First-principles data

| Formula | Space group | Case | Theory | Calculated band gap [eV] | measured |
|---|---|---|---|---|---|
| AlSb | - | -3% uniaxial strain parallel to [111] | GLLB-SC | 1.6 | unstrained AlSb (F-43m): band gap 1.6 eV |
| SrAl₂TiO₆ | R32 | at 12 gigapascals | PBE0 | 4.0 | - |
| ZrTaTi₂Si₄ | Cmmm | - | revPBE | 0.0 | - |
| Hf₃TiN₄ | Pm3̄m | [111] axis strained by +2.4%, remaining dimensions unchanged | r2SCAN meta-GGA | 0.0 | - |